First-principles data

Compound & Symmetry & Case & Method & Result & observed \\
\hline
Co$_{3}$NiAlSi$_{3}$ & P1, triclinic & - & DFT (r2SCAN) & magnetic moment 0.00 μB per atom & - \\
Ge$_{3}$SiTe$_{5}$ & I4/mcm, tetragonal & - & r²SCAN+rVV10 & formation energy 0.16 eV per atom & - \\
FeScSb$_{2}$O$_{6}$ & P$\bar{1}$, triclinic & - & r²SCAN+U+rVV10 & volume 14.6 Å³ per atom & - \\
In$_{2}$AlVO$_{6}$ & P$\bar{6}$m2, hexagonal & - & DFT (r2SCAN) & density 5.92 g/cm³; cohesive energy 5.37 eV/atom; states at Fermi level 0.155 per eV per atom & - \\
Ca$_{2}$RhO$_{5}$ & Pna2$_{1}$, orthorhombic & - & DFT (r2SCAN) & bulk modulus 90 GPa & - \\
Cr$_{3}$O$_{4}$ & I4$_{1}$/amd, tetragonal & - & r²SCAN+U & density 5.02 g/cm³; energy above competing phases 81 meV/atom & - \\
BaFeAs2 & Imm2 & - & DFT (r2SCAN) & shear modulus 33 GPa; Young's modulus 83 GPa & - \\
InBi & P6$_{3}$mc, hexagonal & - & r²SCAN+rVV10 & volume 37.8 Å³ per atom & InBi (P4/nmm): volume 29.88 Å³/atom (diffraction) \\
LaGa2P3 & Pc & - & r²SCAN+rVV10 & density 4.56 g/cm³; energy above competing phases 63 meV/atom; cohesive energy 4.37 eV/atom; states at Fermi level 0.03 per eV per atom & - \\
HgGa$_{2}$S$_{2}$ & R$\bar{3}$m, rhombohedral & - & r²SCAN+rVV10 & volume 22.9 Å³ per atom & - \\
YBiSnO$_{6}$ & P$\bar{1}$, triclinic & - & r²SCAN+rVV10 & density 7.46 g/cm³; energy above competing phases 30 meV/atom; cohesive energy 5.20 eV/atom & - \\
PdGeSb$_{2}$S$_{6}$ & R$\bar{3}$m, rhombohedral & - & r²SCAN+rVV10 & formation energy -0.20 eV per atom & - \\
GeSb$_{2}$Po$_{2}$Te$_{2}$ & R$\bar{3}$m, rhombohedral & start: HSE06 & G0W0 from HSE06 with spin-orbit coupling & margin of the class by G0W0 0.09 eV; inversion energy by G0W0 (negative if inverted) -0.09 eV; lasting inversion energy by G0W0 -0.09 eV & - \\
Na7TaMo4Tc3O24 & P1 & - & r²SCAN+U & formation energy -2.10 eV per atom & - \\
VTcO$_{4}$ & I4$_{1}$md, tetragonal & spin polarization neglected & r²SCAN+U & shear modulus 121 GPa; Young's modulus 316 GPa & - \\
YPSe$_{3}$ & P2$_{1}$/c, monoclinic & - & r²SCAN+rVV10 & calculated least direct gap 1.55 eV & - \\
Mg$_{5}$TiO$_{6}$ & P$\bar{3}$m1, trigonal & - & DFT (r2SCAN) & magnetic moment 0.00 μB per atom & - \\
Ti$_{2}$MoN$_{4}$ & Cmcm, orthorhombic & - & DFT (r2SCAN) & density 5.59 g/cm³; cohesive energy 6.20 eV/atom; states at Fermi level 0.01 per eV per atom & - \\
Ni3Al4Ge3 & Im-3m & - & DFT (r2SCAN) & shear modulus 40 GPa; Young's modulus 107 GPa & - \\
Ti$_{2}$WO$_{6}$ & Pmn2$_{1}$, orthorhombic & - & r²SCAN+U & density 6.39 g/cm³; energy above competing phases 11 meV/atom & - \\
Nb4B3C2 & Cmcm & - & DFT (r2SCAN) & formation energy -0.76 eV per atom & - \\
(113) TiRh$_{4}$Al$_{3}$ surface & P4/mmm, tetragonal & - & DFT (r2SCAN) & surface energy 2.11 J/m² & - \\
LuSc$_{3}$O$_{6}$ & R$\bar{3}$m, rhombohedral & - & DFT (r2SCAN) & volume 12.0 Å³ per atom & - \\
Na$_{4}$IrO$_{4}$ & I4/m, tetragonal & - & DFT (r2SCAN) & largest atomic moment 1.17 μB; magnetisation 0.00 T; lead of parallel spins over the best other order -9 meV per magnetic atom & - \\